| Crystal | Symmetry | System | Functional | Remark | Calculated smallest direct gap [eV] | observed |
|---|---|---|---|---|---|---|
| cubic perovskite TiBaO₃ | - | - | GLLB-SC | - | 3.846 | band gap = 3.41 eV (thermal gap from high-temperature equilibrium conductivity (above 600 C), conductivity minimum vs PO2) |
| tetragonal indium gallium nitride InGaN₂ | P4̄m2 | (001) in-plane biaxial strain of -0.5% | HSE06@PBE | - | 1.358 | In0.5Ga0.5N (alloy, wurtzite, P63mc): band gap = 1.75 eV (film, 295 K, optical absorption) |
| rhombohedral cadmium chloride CdCl₂ | R3̄m | same cell size and shape as CdBr₂ | PBE | - | 3.567 | unstrained CdCl2 (R-3m): band gap = 6.4 eV (single crystal, near-normal-incidence reflectance) |
| rhombohedral copper indium sulfide CuInS₂ | R3m | - | PBE+D3 | doubtful: the gap is so narrow that the bands may be crossed or inverted | 0.114 | CuInS2 (chalcopyrite, I-42d): band gap = 1.53 eV (single crystal, 300 K, spectroscopic ellipsometry) |
| monoclinic gallium indium oxide GaInO₃ | C2/m | at p = 2 GPa | HSE06@PBE | - | 3.099 | GaInO3 (β-Ga2O3 type, C2/m) at ambient pressure: band gap = 3.3 eV (approximate) |
| trigonal MgPbSSe | P3m1 | - | LAK | - | 2.039 | - |
| cadmoselite (CdSe) | - | -1.5% [0001] uniaxial strain | HSE06@PBE | - | 1.481 | unstrained CdSe (hexagonal, P63mc): band gap = 1.75 eV |
| LaAlSe3 | I-4m2 | - | PBEsol | - | 0.249 | - |
| trigonal MgPb₂S₂Se | P3̄m1 | (0001) in-plane biaxial strain of +3% | GW (G₀W₀@LDA) | - | 1.180 | - |
| trigonal HfSiC₂ | P3m1 | - | rSCAN | - | 1.357 | - |
| tetragonal lead titanium tin oxide Pb₃Ti₂SnO₉ | P4mm | (001) in-plane biaxial strain of -1.6% | PBEsol | - | 2.539 | - |
| tetragonal Ge₂ZrTiO₆ | I4mm | at p = 15 GPa | HSE06 | - | 3.166 | - |
| cubic Al₄SbP₃ | P4̄3m | +2% [001] uniaxial strain | GW (G₀W₀@PBE) | - | 1.125 | - |
| GaAl2N3 | P3m1 | -1% biaxial strain in the (11-20) plane | PBEsol | - | 3.023 | GaAl2N3 (alloy, P63mc): band gap = 4.87 eV (film, optical transmittance and reflectance) |
| TlCl | Pm-3m | - | GW (G₀W₀@PBE) | - | 3.425 | smallest direct gap = 3.42 eV |
| Cd2SiO4 | Pbam | - | HSE06 | - | 2.484 | - |